Q: What does HSE06 give for rhombohedral Hf2ZnN (hafnium zinc nitride) (space group R-3m, no. 166)?
A: The electronic density of states near the Fermi level (within about 0.2 eV) is 0.289 states/eV per atom and the ⟨v_F⟩ is 5.968 10⁵ m/s.

Q: What does PET-MAD-S 1.6 (machine-learned potential) give for AgGa3As2S2 (space group P-4m2)?
A: The lowest optical-branch frequency at the BZ center (negative for an imaginary mode) is 40.47 1/cm.

Task: estimate the HISS+SOC result for trigonal Ba1 Be1 H1 P1 (space group P3m1, no. 156).
Answer: theoretical VBM–CBM gap 2.35 eV

Task: estimate the HSE06 result for HgZn4Se3Te2 (space group R3m).
Answer: theoretical smallest valence-to-conduction band gap at the same k-point 0.370 eV

Task: estimate the PET-OMat-S (machine-learned potential) result for tetragonal ruthenium dioxide (space group P42/mnm, no. 136) (-0.75% (001) biaxial strain).
Answer: volume 10.5 Å3/atom
Experimentally, unstrained RuO2 (P42/mnm) has a volume of 10.45 Å³/atom (diffraction).

Task: estimate the HSE06 result for orthorhombic HgZnSe2 (mercury zinc selenide) (space group Pmc21, no. 26) (with the lattice vectors of HgCdSe2).
Answer: theoretical smallest valence-to-conduction band gap at the same k-point 0.637 eV

Q: What does GFN1-xTB (tight binding) give for tetragonal Al4 As3 P1 (space group P-4m2, no. 115) (+2% (001) biaxial strain)?
A: The volume is 21.9 Å3/atom.

Task: estimate the PBEsol result for orthorhombic InAl4N5 (indium aluminum nitride) (space group Imm2, no. 44).
Answer: static k value 9.3

Q: What does PET-MAD-S 1.6 (machine-learned potential) give for tetragonal Ti-Ta-Pd compound Ti4TaPd3 (space group P4/mmm, no. 123)?
A: The volume is 16.0 Å3/atom.

Q: What does HSE06 give for orthorhombic SrN6 (strontium nitride) (space group Fddd, no. 70)?
A: The lattice parameter a is 6.120 angstrom, the unit-cell parameter b is 11.58 angstrom, the unit-cell parameter c is 12.03 angstrom, the mass density is 2.674 g cm⁻³, the nearest-neighbor distance averaged over all atoms is 1.384 angstrom and the distance from strontium to the closest atom in its first coordination shell is 2.705 angstrom.
Measurements on it find a = 6.12, b = 11.546, c = 11.826 Å (single crystal, single-crystal X-ray diffraction, on the paper's own axes) and a density of 2.73 g/cm³.

Q: What does HSE06 give for trigonal Fe-Co compound Fe2Co (space group P-3m1, no. 164)?
A: The volume is 11.8 Å3/atom.

Q: What does HSE06 give for tetragonal Co-Pt-Zn-Cd compound Co2Pt8ZnCd (space group I4/mmm, no. 139)?
A: The theoretical VBM–CBM gap is 0.00 eV.

Q: What does PET-OMAD-S+D3(BJ) (machine-learned potential) give for orthorhombic Cs2TlCl3 (cesium thallium chloride) (space group Immm, no. 71) (-1.5% (001) biaxial strain)?
A: The volume is 35.1 Å3/atom.

Task: estimate the OFR2 result for C38-type manganese aluminum germanide.
Answer: magnetic moment per atom 0.71 Bohr magnetons per atom
In the lab, it shows a saturation moment per atom of 0.567 μB (Cu2Sb type, spontaneous moment).

Q: What does HSE06 give for hexagonal Co-Ni-Ir compound Co9NiIr2 (space group P-62m, no. 189) (remark: doubtful: the run may have ended in a false, metastable or unconverged electronic or spin state)?
A: The volume is 12.3 Å3/atom.

Q: What does AM05+SOC give for hexagonal Ni-In compound Ni3In (space group P63/mmc, no. 194) (-2.4% uniaxial deformation along [1-100])?
A: The magnetic moment per atom is 0.13 Bohr magnetons per atom.

Task: estimate the PBEsol result for cadmium silicon phosphide chalcopyrite (+1.5% [100] uniaxial strain, lateral dimensions fixed).
Answer: lowest optical-branch frequency at the BZ center (negative for an imaginary mode) 65.31 1/cm

Task: estimate the vdW-DF2 result for rhombohedral RhSc2AlS6 (rhodium scandium aluminum sulfide) (space group R-3, no. 148).
Answer: polycrystalline transverse sound velocity 3.240 km/s and Debye temperature from elastic constants 392.8 K

Task: estimate the SevenNet-l3i5 (machine-learned potential) result for HfNi2Cu (space group I-4m2) (remark: without LO-TO splitting).
Answer: ω_max(Γ) 224 1/cm

Task: estimate the MGGAC result for tetragonal As1 Cu1 Na1 O4 (space group I-4, no. 82).
Answer: theoretical VBM–CBM gap 1.90 eV

Q: What does MACE-MPA-0 (machine-learned potential) give for orthorhombic Mo-Rh compound Mo3Rh (space group Immm, no. 71) (remark: without LO-TO splitting)?
A: The ω_max(Γ) is 169 1/cm.

Task: estimate the r2SCAN+rVV10 result for monoclinic Ge3 S1 Se2 Sn1 Te1 (space group Pm, no. 6).
Answer: harmonic average of the effective mass of holes over crystal directions 0.617 m0, maximum zone-centre vibrational frequency of the computational cell 279.4 1/cm and ΔE_mix vs. Pm SnGe3Se3Te and Pm SnGe3S3Te 3.314 meV/atom

Q: What does PET-OMAD-S (machine-learned potential) give for tetragonal tungsten digermanide (space group I4/mmm, no. 139) (+0.75% uniaxial deformation along [100])?
A: The lowest optical-branch frequency at the BZ center (negative for an imaginary mode) is 164.3 1/cm.

Task: estimate the r²SCAN result for tetragonal lead titanate (space group P4mm, no. 99).
Answer: theoretical VBM–CBM gap 2.12 eV